[PBE+D3(BJ)] Pt2SSe2Te (Pm, monoclinic): volume = 20.4 Å³ per atom
[PBE] wurtzite CdS, (0001) in-plane biaxial strain of +1.5%, no out-of-plane cell relaxation (remark: doubtful): mean electronic relative permittivity = 6.273, long-wavelength refractive index (mean over directions) = 2.505; vs experiment: unstrained CdS (P63mc): electronic permittivity 5.26; unstrained CdS (greenockite, P63mc): refractive index 2.506 (at 589 nm, anisotropic crystal)
[TPSS] 3R-WS2 (R3m, rhombohedral), +2.4% shear deformation between [1-100] and [0001]: computed smallest direct gap = 1.934 eV; vs experiment: unstrained WS2 (3R, R3m): smallest direct gap 2.06 eV (77 K, A exciton transition energy, exciton binding not added)
[PBEsol] Sr2TiMnO6 (P4/mmm, tetragonal), under 12 GPa (remark: not the ground state): largest spin moment on one atom = 2.535 μB
[PBEsol] K3W4O12 (Im-3m), +2% uniaxial strain along [001], other dimensions held: mean distance to the nearest neighbour = 2.078 Å, shortest distance from O to its first shell of neighbours = 1.943 Å, longest distance from O to its first shell of neighbours = 1.982 Å
[PBEsol] Ga3Al2As4Sb (R3m, rhombohedral), +1.6% biaxial strain parallel to (0001): volume = 24.5 Å³ per atom
[PET-OMAD-S+D3(BJ) (machine-learned potential)] LiScS2 (R-3m, rhombohedral), (0001) in-plane biaxial strain of -3%, no out-of-plane cell relaxation (remark: without LO-TO splitting): highest zone-center phonon = 404 cm⁻¹
[PBE] MgCd2Zn2S5 (R3m, rhombohedral): density = 3.889 g/cm³, mean distance to the nearest neighbour = 2.434 Å, lattice constant a = 4.016 Å, lattice constant c = 49.54 Å, mean distance from the S site to its 4 nearest neighbours = 2.467 Å
[PBEsol] ZrHfSi2O8 (Imm2, orthorhombic): volume = 10.3 Å³ per atom
[PET-OMat-S (machine-learned potential)] NbV3Si3Ge (Pm, monoclinic): bulk modulus = 158 GPa
[LDA] Mg3Zn3Al4N8 (C2, monoclinic), ε_[010] = -1.5%, uniaxial: computed band gap = 1.97 eV
[optB88-vdW] MoReS2Se2 (Cm), +3% biaxial strain in the (100) plane: density of states within about 0.2 eV of the Fermi level = 0.518 states/eV per atom
[HSE06@PBE] As2S3, 2D sheet, using the As2Se3 cell parameters: computed smallest direct gap = 1.376 eV
[PBEsol] cubic BaBiO3 (Fm-3m, cubic): volume = 16.6 Å³ per atom; vs experiment: volume 16.90 Å³/atom (diffraction)
[PBE] W2MoO9 (Cmmm, orthorhombic): computed smallest direct gap = 1.005 eV
[PBEsol] GaInN2 (R-3m) (remark: doubtful): static dielectric constant = 49.3
[PET-MAD-S 1.6 (machine-learned potential)] Ga2S2Se (Imm2, orthorhombic), -1.2% biaxial strain parallel to (100): volume = 22.4 Å³ per atom
[PBE+D3(BJ)] Al2NP (P3m1, trigonal): density of states within about 0.4 eV of the Fermi level = 0.188 states/eV per atom
[LDA] w-BN (P63mc), +3% biaxial strain in the (0001) plane: lowest optical phonon at the zone centre (negative if imaginary) = 471.4 cm⁻¹, mean electronic relative permittivity = 4.621; vs experiment: unstrained BN (zincblende, F-43m): electronic permittivity 4.46 (300 K)
[r2SCAN+SOC] LiBaP (P-62m, hexagonal), +2.4% biaxial strain parallel to (0001): energy relative to the unstrained cell = 5.097 meV/atom, mean in-plane stress, positive in tension = 1.267 GPa
[PBE] NdFeSi (P4/nmm, tetragonal), -1.5% biaxial strain parallel to (001): lattice constant a = 4.007 Å, lattice constant c = 6.959 Å, density = 6.782 g/cm³, mean distance to the nearest neighbour = 2.528 Å, shortest distance from Nd to its first shell of neighbours = 2.963 Å, longest distance from Nd to its first shell of neighbours = 3.333 Å; vs experiment: unstrained NdFeSi (PbFCl type, P4/nmm): a = 4.057, c = 6.893 Å
[PBEsol] Hf4ZrN5 (I4/m, tetragonal), +0.8% biaxial strain parallel to (001): volume = 11.6 Å³ per atom
[rigid-ion Morse (force field)] GeSi3O8 (C2/m, monoclinic), +0.5% biaxial strain parallel to (100): energy relative to the unstrained cell = 0.784 meV/atom, mean in-plane stress, positive in tension = 2.930 GPa
[PBE] ZrHfO4 (P21, monoclinic): computed band gap = 3.71 eV
[PBE] FeAl (Pm-3m, cubic), (001) in-plane biaxial strain of +1.6%, no out-of-plane cell relaxation: lowest optical phonon at the zone centre (negative if imaginary) = 325.7 cm⁻¹
[HSE06@PBE] AlB3N3P (Imm2, orthorhombic), under 3 GPa: computed smallest direct gap = 2.931 eV
[GLLB-SC] InGa3O6 (R3) (remark: doubtful): hole mass (harmonic mean over directions) = 1.763 m_e
[r2SCAN] TaNbO4 (Cmmm, orthorhombic): lattice constant a = 6.990 Å, lattice constant b = 6.999 Å, lattice constant c = 2.892 Å, density = 7.929 g/cm³, mean distance to the nearest neighbour = 2.012 Å, shortest distance from Nb to its first shell of neighbours = 2.030 Å
[optB88-vdW] SnMoS4 (P-6m2, hexagonal): volume = 20.5 Å³ per atom
[PBEsol] HfNb4N5 (Immm, orthorhombic), under 5 GPa: volume = 10.5 Å³ per atom
[PBE+D3(BJ)] 1T-HfS2 (P-3m1), -2% biaxial strain in the (0001) plane: volume = 20.8 Å³ per atom
[PBE] CuPt-ordered InGaP2 (R3m, rhombohedral), -2.4% biaxial strain parallel to (10-10): lattice constant c = 19.45 Å, density = 4.473 g/cm³, mean distance to the nearest neighbour = 2.402 Å, shortest distance from Ga to its first shell of neighbours = 2.342 Å, longest distance from Ga to its first shell of neighbours = 2.457 Å, strain normal to the (10-10) plane = 1.645 %